Within SevenNet-l3i5 (machine-learned potential), Ir1 Mo1 O5 [Amm2, orthorhombic] (+1.5% equibiaxial strain in (001)) is found to have a strain energy E_s of 8.929 meV per atom and a half-trace of the in-plane stress tensor (compression negative) of 6.881 GPa. Cd1 Cl6 Pb1 Rb2 [P4/mmm, tetragonal] (pressure: 4.5 GPa) was studied in GGA-PBEsol, where its average volume per atom equals 28 A^3/atom. Na2TaNbO6 [R3] was studied in GLLB-SC (remark: doubtful), where its harmonic mean of the directional hole effective masses equals 3.379 m₀. F6 Rb1 Sb1 [R-3, rhombohedral] (+1.2% equibiaxial strain in (10-10)) was studied in PBE0@PBE, where its computed bandgap energy equals 8.3 eV. Within GGA-PBEsol, F4 K1 Na1 Pd1 [Fmm2, orthorhombic] (using the KNaNiF₄ cell parameters) is found to have a computed bandgap energy of 0.0 eV. beta-PbF₂ was studied in RPBE, where its computed bandgap energy equals 4.5 eV. When PbF2 (Fm-3m) is measured, the band gap is 5.84 eV (298 K, reflectance). Within PET-OMat-S (machine-learned potential), YVO3 [Pm-3m] is found to have an incompressibility of 171 GPa. Within vdW-DF-cx, C1 N2 Nb2 Ti1 [P-3m1, trigonal] is found to have a computed bandgap energy of 0.0 eV. ordered Ge₀.₅Si₂.₅N₄ [I-4, tetragonal] (+4.5% equibiaxial strain in (100), other strain components zero) was studied in GGA-PBEsol, where its strain energy E_s equals 64.43 meV per atom and its half-trace of the in-plane stress tensor (compression negative) equals 21.40 GPa. antiperovskite Sc3AlC [Pm-3m] was studied in GGA-PBE, where its polycrystalline P-wave velocity equals 8.213 km/s, its transverse sound velocity v_t of the polycrystalline aggregate equals 5.152 km/s and its Debye temperature derived from elastic moduli equals 640.9 K. cubic BaTiO₃ (+4.5% [001] uniaxial strain, lateral dimensions fixed) was studied in GGA-PBE, where its strain energy E_s equals 19.92 meV per atom and its stress along the uniaxial loading direction (positive for tension) equals 9.929 GPa. Ir1 Pd1 Pt2 Si4 [Pm, monoclinic] (+2% equibiaxial strain in (001)) was studied in GGA-PBE, where its electronic density of states near the Fermi level (within about 0.2 eV) equals 0.251 states/eV per atom, its strain energy E_s equals 10.14 meV per atom and its half-trace of the in-plane stress tensor (compression negative) equals 5.256 GPa. La2 Lu1 O6 Sc1 [Pm, monoclinic] (using the La₂LuYO₆ cell parameters) was studied in HSE03, where its computed minimum direct band gap equals 5.306 eV. Within PET-MAD-S 1.6+D3(BJ) (machine-learned potential), trigonal Te [P3₂21, trigonal] (+1.6% equibiaxial strain in (0001)) is found to have a strain energy E_s of 1.256 meV per atom and a half-trace of the in-plane stress tensor (compression negative) of 0.348 GPa. ordered W₀.₅Mo₀.₅N [P3m1, trigonal] (+1% [11-20] uniaxial strain, lateral dimensions fixed) was studied in RPBE, where its electronic density of states near the Fermi level (within about 0.2 eV) equals 0.684 states/eV per atom. ordered Hf₀.₅Zr₀.₅ [P-6m2, hexagonal] (+1% equibiaxial strain in (0001)) was studied in r²SCAN, where its electronic density of states near the Fermi level (within about 0.2 eV) equals 0.746 states/eV per atom, its average band velocity magnitude at E_F equals 3.838 10⁵ m/s, its strain energy E_s equals 2.729 meV per atom and its half-trace of the in-plane stress tensor (compression negative) equals 1.957 GPa. Ge4 La1 Li1 Zn4 [P4mm, tetragonal] (ε_[110] = -1.5%, uniaxial) was studied in GGA-PBEsol, where its lattice parameter a equals 4.216 Å, its c-axis length equals 10.53 Å, its ρ equals 6.195 g/cm^3, its ⟨d_NN⟩ equals 2.594 Å, its minimum distance from Ge to its nearest neighbors equals 2.380 Å and its maximum first-shell bond length around germanium equals 2.598 Å. A two-dimensional (2D) nanosheet of Ga1 In2 Se3 was studied in rSCAN, where its conduction band minimum below the vacuum level equals 4.1 eV. Within GGA-PBEsol, Co1 Ni2 Si8 W1 [P2/m, monoclinic] is found to have an electronic density of states near the Fermi level (within about 0.4 eV) of 0.429 states/eV per atom. Within PW91, Hf1 N2 W1 [P-6m2, hexagonal] is found to have an electronic density of states near the Fermi level (within about 0.2 eV) of 0.292 states/eV per atom and an average band velocity magnitude at E_F of 2.646 10⁵ m/s. N5 Ti3 V2 [R-3m, rhombohedral] was studied in GGA-PBEsol, where its computed bandgap energy equals 0.0 eV. Within PET-MAD-S 1.6 (machine-learned potential), LiScN2Cl2 [P21/c] (remark: without LO-TO splitting) is found to have an ω_max(Γ) of 1836 cm⁻¹. Within SCAN, a two-dimensional (2D) nanosheet of Cl2 Ni1 is found to have an ionization energy of 7.2 eV. As1 Cs1 Fe2 Si1 [I4mm, tetragonal] (ferromagnetic (100) planes stacked antiferromagnetically) was studied in optB88-vdW, where its net magnetic moment μ equals 0.0 μB/atom.